Simulation summary

| Compound | Space group | Case | Theory | Remark | Result | measured |
|---|---|---|---|---|---|---|
| orthorhombic NbZrO4F | #17 | - | r²SCAN+rVV10, without spin-orbit coupling, over all directions | - | electron band mass 1.81 mₑ | - |
| cubic Zr2Y2O7(211) | #227 | - | DFT (r2SCAN) | - | surface energy per unit area 1.7 J m-2 | - |
| orthorhombic ThGdTe6 | #38 | - | r²SCAN+rVV10 | - | K0 45 GPa | - |
| orthorhombic InZn2PN4(110) | #31 | - | DFT (r2SCAN) | - | surface energy per unit area 1.4 J m-2 | - |
| rhombohedral Sn2O3 | #148 | - | vdW-DF-cx | - | magnetic moment per atom 0.0 Bohr magnetons per atom | - |
| Tl2CO3 | C2/m | scheme: MBD-FI, parts: layers | HSE06+TS (on r²SCAN+rVV10's structures) | - | E_exf (HSE06+TS) 25.0 meV/Å² | - |
| LiCu3 | I4/mmm | (001) surface | DFT (r2SCAN) | - | surface energy per unit area 1.4 J m-2 | - |
| Hf36F | P-3m1 | no spin | DFT (r2SCAN) | - | density 13.18 g/cm³; crystal binding energy relative to isolated atoms 6.32 eV atom⁻¹; D(EF) 0.612 per eV per atom | - |
| CsCl-type CoFe(110) | - | slab: large | RPBE | - | energy of sulfur adsorption with the revised Perdew–Burke–Ernzerhof (RPBE) functional -1.97 eV | - |
| CaPr2Ta2N6 | I4/mmm | - | DFT (r2SCAN) | - | density 7.93 g/cm³; signed distance to the hull of all other phases (positive above) 7 meV/atom | - |
| LaNi2In2 | C2/m | (100) surface, no spin | r²SCAN+rVV10 | - | surface energy per unit area 1.2 J m-2 | - |
| monoclinic LiCu11P4O16 | #8 | - | r²SCANh | - | ΔHf -1.4 eV atom⁻¹ | - |
| monoclinic MoAlO3 | #11 | - | DFT (r2SCAN) | - | magnetic moment per atom 0.0 Bohr magnetons per atom | - |
| monoclinic Ti5ScN6 | #12 | - | r²SCAN+rVV10 | - | calculated bandgap 0.0 eV | - |
| CaCu4P2 | P42/mnm | - | r²SCAN+rVV10 | - | modulus of elasticity in shear 64 GPa; elastic modulus (E) 162 GPa | - |
| tetragonal ZnCd4S5 | #82 | - | hybrid DFT (HSE06) | - | calculated bandgap 2.3 eV | - |
| hexagonal Dy3Nd(0001) | #194 | - | RPBE | - | energy of hydrogen adsorption with the revised Perdew–Burke–Ernzerhof (RPBE) functional -0.85 eV | - |
| orthorhombic Li2GeO3 | #36 | - | DFT (r2SCAN) | - | atomic volume 11 Å^3/atom | volume 10.66 Å³/atom (diffraction) |
| CsTe4 | P21/c | (001) surface | band alignment in G0W0 (on r²SCAN's bands) | about 0.4 eV less on a face of like energy | IP (G0W0) 4.38 eV; E_vac − E_CBM (G_0W_0) 3.35 eV | - |
| orthorhombic CuCsS4(001) | #19 | - | r²SCAN+rVV10 | - | surface energy per unit area 0.2 J m-2 | - |
| Hf3Zn11 | Immm | - | DFT (r2SCAN) | - | modulus of elasticity in shear 57 GPa; elastic modulus (E) 147 GPa | - |
| cubic Co16CdGe7O32 | #215 | - | r²SCAN+U | - | atomic volume 11 Å^3/atom | - |
| FeSiB | Cmcm | (150) surface | DFT (r2SCAN) | - | surface energy per unit area 0.9 J m-2 | - |
| double perovskite CoSr2TeO6 | - | neutral O-site vacancy (V_O), at the O-rich extreme | r²SCAN+U | - | ΔEf 3.6 eV | - |
| AlSbO4 | Cmmm | - | hybrid DFT (HSE06) | - | atomic volume 10 Å^3/atom | - |
| rhombohedral Zn7Mg6 | #166 | He at an interstitial site (He_i) | DFT (r2SCAN) | - | He binding energy (one added atom) -2.11 eV; partial atomic volume of a single added He atom 14.2 Å3; ΔM_tot of the cell on adding one He atom 0.00 μB | - |
| perovskite NiLuO3(010) | #62 | - | DFT (r2SCAN) | - | surface energy per unit area 1.6 J m-2 | - |
| orthorhombic CoFeGe4 | #65 | - | DFT (r2SCAN) | - | density 6.76 g/cm³; signed distance to the hull of all other phases (positive above) 191 meV/atom; crystal binding energy relative to isolated atoms 4.04 eV atom⁻¹; D(EF) 0.20 per eV per atom | - |
| orthorhombic Pb3TlSe4(201) | #65 | - | r²SCAN+rVV10 | - | surface energy per unit area 0.4 J m-2 | - |
| hexagonal Al2BaO4 | #173 | - | an estimate of Ce³⁺'s light (r²SCAN+U ΔSCF and a learned potential's force constants) | in a strongly distorted host | estimated Ce³⁺ Stokes shift 0.17 eV; estimated spectral width of each of the two luminescence bands of trivalent cerium at room temperature 166 meV | - |
| cubic IrMgNd4(331) | #216 | - | DFT (r2SCAN) | perhaps lowered by a distortion | surface energy per unit area 1.0 J m-2 | - |
| yttrium gallium garnet (Ga5Y3O12) | - | Ag at an interstitial site (Ag_i) | r²SCAN, against HSE06's band edges | - | depth of the donor charge transition level from the CBM 0.82 eV; acceptor ionization energy ΔEA from the valence band edge 4.53 eV; distance of the deepest charge transition level from the closer band edge 1.35 eV | - |